First-principles data

r²SCAN predicts that tetragonal TiZnGa₂ [No. 123] has an elastic shear modulus of 77 GPa and a modulus of elasticity in tension of 190 GPa.
r²SCAN gives tetragonal VCrIr₂ [No. 123] an elastic shear modulus of 145 GPa and a modulus of elasticity in tension of 368 GPa.
r²SCAN gives Cd(C5H3O2N2)(N3) [P21/c] an elastic shear modulus of 4 GPa and a modulus of elasticity in tension of 11 GPa.
r²SCAN gives trigonal BaV₂N₄ [No. 162] an elastic shear modulus of 42 GPa and a modulus of elasticity in tension of 108 GPa.
r²SCAN gives tetragonal Ta₅Nb₂ [No. 139] an elastic shear modulus of 50 GPa and a modulus of elasticity in tension of 139 GPa.
r²SCAN gives orthorhombic Sc₃Hf₂Si₄ [No. 62] an elastic shear modulus of 68 GPa and a modulus of elasticity in tension of 171 GPa.
r²SCAN gives trigonal MnFe₅Ge₃ [No. 162] an elastic shear modulus of 30 GPa and a modulus of elasticity in tension of 83 GPa.
r2SCAN+D4 gives orthorhombic GeTe [No. 62] an elastic shear modulus of 13 GPa and a modulus of elasticity in tension of 34 GPa. In the lab, GeTe (R3m) shows a shear modulus of 23.4 GPa (ultrasonic pulse-echo time of flight) and a Young's modulus of 50.9 GPa (resonant ultrasound spectroscopy at room temperature).
r2SCAN+U+rVV10 gives MgNiSiO4 [Pnma] an elastic shear modulus of 86 GPa and a modulus of elasticity in tension of 218 GPa.
r2SCAN+rVV10 gives hexagonal Hf₂BBi [No. 194] an elastic shear modulus of 64 GPa and a modulus of elasticity in tension of 163 GPa.
r²SCAN predicts that orthorhombic Ti₄Ni₂As₃ [No. 38] has an elastic shear modulus of 83 GPa and a modulus of elasticity in tension of 212 GPa.
r²SCAN predicts that hexagonal RaSn₃O₄ [No. 190] has an elastic shear modulus of 22 GPa and a modulus of elasticity in tension of 55 GPa.
r²SCAN predicts that orthorhombic Cu₂ZnSnSe₂S₂ [No. 42] has an elastic shear modulus of 29 GPa and a modulus of elasticity in tension of 77 GPa.
r²SCAN gives tetragonal ThCu₂Si₂ [No. 139] an elastic shear modulus of 80 GPa and a modulus of elasticity in tension of 202 GPa.
r2SCAN+rVV10 predicts that hexagonal ScNb₂B₆ [No. 191] has an elastic shear modulus of 239 GPa and a modulus of elasticity in tension of 553 GPa.
r²SCAN predicts that tetragonal LaMg₆Sn₂ [No. 123] has an elastic shear modulus of 25 GPa and a modulus of elasticity in tension of 63 GPa.
r2SCAN+U+rVV10 predicts that tetragonal Li₄Fe₃GaO₈ [No. 115] has an elastic shear modulus of 94 GPa and a modulus of elasticity in tension of 233 GPa.
r²SCAN predicts that TaB [Cmcm] has an elastic shear modulus of 228 GPa and a modulus of elasticity in tension of 547 GPa.
r2SCAN+rVV10 gives double perovskite Sr₂CaWO₆ [No. 14] an elastic shear modulus of 66 GPa and a modulus of elasticity in tension of 170 GPa.
r²SCAN gives orthorhombic Ti₄ZnN₂ [No. 63] an elastic shear modulus of 124 GPa and a modulus of elasticity in tension of 307 GPa.
r2SCAN+U predicts that CaTi2O4-type MgCr₂O₄ has an elastic shear modulus of 105 GPa and a modulus of elasticity in tension of 268 GPa.
r2SCAN+rVV10 gives triclinic GeTe₃ [No. 1] an elastic shear modulus of 14 GPa and a modulus of elasticity in tension of 37 GPa.
r2SCAN+D4 gives CuTa2S4 [Pnma] an elastic shear modulus of 52 GPa and a modulus of elasticity in tension of 133 GPa.
r²SCAN predicts that tetragonal LiNi₄O₅ [No. 87] has an elastic shear modulus of 97 GPa and a modulus of elasticity in tension of 248 GPa.
r2SCAN+D4 gives orthorhombic TaWTe₄ [No. 31] an elastic shear modulus of 21 GPa and a modulus of elasticity in tension of 56 GPa.
r2SCAN+rVV10 predicts that orthorhombic Y₂InAl₂ [No. 65] has an elastic shear modulus of 47 GPa and a modulus of elasticity in tension of 117 GPa.
r2SCAN+rVV10 predicts that monoclinic SbTe₅ [No. 10] has an elastic shear modulus of 9 GPa and a modulus of elasticity in tension of 24 GPa.
r2SCAN+rVV10 predicts that V2P [Pnma] has an elastic shear modulus of 118 GPa and a modulus of elasticity in tension of 301 GPa.
r²SCAN predicts that rhombohedral Mn₃Fe₂ [No. 166] has an elastic shear modulus of 55 GPa and a modulus of elasticity in tension of 139 GPa.
r²SCAN gives monoclinic FePtSb₄ [No. 14] an elastic shear modulus of 55 GPa and a modulus of elasticity in tension of 137 GPa.
r²SCAN predicts that Ag24Mg7SnF48 [P-1] has an elastic shear modulus of 15 GPa and a modulus of elasticity in tension of 41 GPa.
r²SCAN predicts that rhombohedral KGdS₂ [No. 166] has an elastic shear modulus of 29 GPa and a modulus of elasticity in tension of 73 GPa.